Computed values

We ran r2SCAN on Cu3Te6BrCl2 in P1, no. 1 and found that its theoretical energy gap is 0.00 eV.
When W2VCo2Si4 (tungsten vanadium cobalt silicide) in P3m1, no. 156 is calculated with optB86b-vdW, the theoretical energy gap is 0.00 eV.
When C12H18As2O5 in P1, no. 1 (at 1.5 GPa) is calculated with HSE06+D3(BJ), the theoretical energy gap is 1.45 eV.
We ran HSE06 on Re3HfS4Te4 in R3m and found that its theoretical energy gap is 0.00 eV.
We ran HSE06 on Hf2TiS3Se3 in R3, no. 146 and found that its theoretical energy gap is 0.97 eV.
We ran mTASK on phosphoric acid (H3PO4) in Cm, no. 8 (at 1 GPa) and found that its theoretical energy gap is 9.44 eV.
When Cd2SSe in P3m1 is calculated with mBJ, the theoretical energy gap is 2.09 eV.
When manganese(II) iodide (MnI2) in C2/m, no. 12 is calculated with HSE06+D3(BJ), the theoretical energy gap is 3.36 eV. Experimentally, MnI2 (P-3m1) has a band gap of 4.4 eV (film, 1 layer, scanning tunnelling microscopy and spectroscopy).